Calculations on Zr2Co12As7 (space group P-6) with DFT (r2SCAN) yield a total magnetic moment per atom of 0.5 Bohr magnetons per atom.
With r²SCAN+U, we obtain for FeNpTiO6 (space group P42nm) a total magnetic moment per atom of 0.0 Bohr magnetons per atom.
With DFT (r2SCAN), we obtain for La6CuIn2 (space group P-62m) a total magnetic moment per atom of 0.0 Bohr magnetons per atom.
Calculations on CaAgF6 (space group P-1) with DFT (r2SCAN) yield a total magnetic moment per atom of 0.0 Bohr magnetons per atom.
With DFT (r2SCAN), we obtain for Cs2AmTe3O12 (space group R-3m) a total magnetic moment per atom of 0.0 Bohr magnetons per atom.
With DFT (r2SCAN), we obtain for Y3Cr8Al28 (space group C2/m) a total magnetic moment per atom of 0.0 Bohr magnetons per atom.
Calculations on FeNi15Sb4 (space group P4/mmm) with DFT (r2SCAN) yield a total magnetic moment per atom of 0.3 Bohr magnetons per atom.
Calculations on Sc11Pd4In9 (space group Cmmm) with DFT (r2SCAN) yield a total magnetic moment per atom of 0.0 Bohr magnetons per atom.
Calculations on RuAuZn2 (space group P4/mmm) with DFT (r2SCAN) yield a total magnetic moment per atom of 0.1 Bohr magnetons per atom.
With DFT (r2SCAN), we obtain for Fe2RuZnC (space group P4/mmm) a total magnetic moment per atom of 0.0 Bohr magnetons per atom.
Calculations on Mn7GaN2 (space group P4/mmm) with DFT (r2SCAN) yield a total magnetic moment per atom of 1.0 Bohr magnetons per atom. When Mn3.5Ga0.5N (alloy, perovskite, Pm-3m) is measured, the saturation moment per atom is 0.143 μB (0 K).
Calculations on V12MnGa3 (space group Pmmm) with DFT (r2SCAN) yield a total magnetic moment per atom of 0.2 Bohr magnetons per atom.
Calculations on Li2MnZr6Cl15 (space group I4/mmm) with DFT (r2SCAN) yield a total magnetic moment per atom of 0.0 Bohr magnetons per atom.
With r²SCAN+U, we obtain for Fe10OF19 (space group P1) a total magnetic moment per atom of 0.0 Bohr magnetons per atom.
Calculations on orthorhombic europium manganite with r²SCAN+U yield a total magnetic moment per atom of 2.0 Bohr magnetons per atom.
Calculations on NiSe (space group P-3m1) with r²SCAN+rVV10 yield a total magnetic moment per atom of 0.0 Bohr magnetons per atom.
Calculations on NpNbO4 (space group C2/c) with r²SCAN+U yield a total magnetic moment per atom of 0.0 Bohr magnetons per atom.
Calculations on Li2GdIO6 (space group R-3) with DFT (r2SCAN) yield a total magnetic moment per atom of 0.7 Bohr magnetons per atom.
Calculations on Fe2NiGa (space group F-43m) with DFT (r2SCAN) yield a total magnetic moment per atom of 1.3 Bohr magnetons per atom. Experimentally, it has a saturation moment per atom of 1.222 μB (inverse Heusler, Hg2CuTi type, SQUID magnetometry).
With DFT (r2SCAN), we obtain for VCr3Al2C2 (space group P3m1) a total magnetic moment per atom of 0.0 Bohr magnetons per atom.
Calculations on V12Au3Al (space group Pmmm) with DFT (r2SCAN) yield a total magnetic moment per atom of 0.0 Bohr magnetons per atom.
Calculations on Gd3WO6Cl3 (space group P63/m) with DFT (r2SCAN) yield a total magnetic moment per atom of 1.6 Bohr magnetons per atom.
Calculations on La2CrTaN5 (space group P2_1) with DFT (r2SCAN) yield a total magnetic moment per atom of 0.0 Bohr magnetons per atom.
Calculations on Fr2LiCr3F12 (space group R-3m) with r²SCAN+U yield a total magnetic moment per atom of 0.5 Bohr magnetons per atom.
Calculations on SrAm2Se4 (space group I-42d) with r²SCAN+rVV10 yield a total magnetic moment per atom of 1.7 Bohr magnetons per atom.
Calculations on RbCu2PuBr6 (space group R-3) with r²SCAN+rVV10 yield a total magnetic moment per atom of 0.0 Bohr magnetons per atom.
With DFT (r2SCAN), we obtain for Ca2ZnOsO6 (space group P2_1/c) a total magnetic moment per atom of 0.2 Bohr magnetons per atom.
With DFT (r2SCAN), we obtain for TiFeRh2 (space group P4/mmm) a total magnetic moment per atom of 0.0 Bohr magnetons per atom.
Calculations on LaCoNi2 (space group R-3m) with DFT (r2SCAN) yield a total magnetic moment per atom of 0.0 Bohr magnetons per atom.
Calculations on V3Mn4Co (space group P4/mmm) with DFT (r2SCAN) yield a total magnetic moment per atom of 0.7 Bohr magnetons per atom.
With r²SCAN+rVV10, we obtain for C10H12CuN8S2 (space group P21/c) a total magnetic moment per atom of 0.0 Bohr magnetons per atom.
With DFT (r2SCAN), we obtain for CuTi2O2(PO4)2 (space group P2_1/c) a total magnetic moment per atom of 0.1 Bohr magnetons per atom.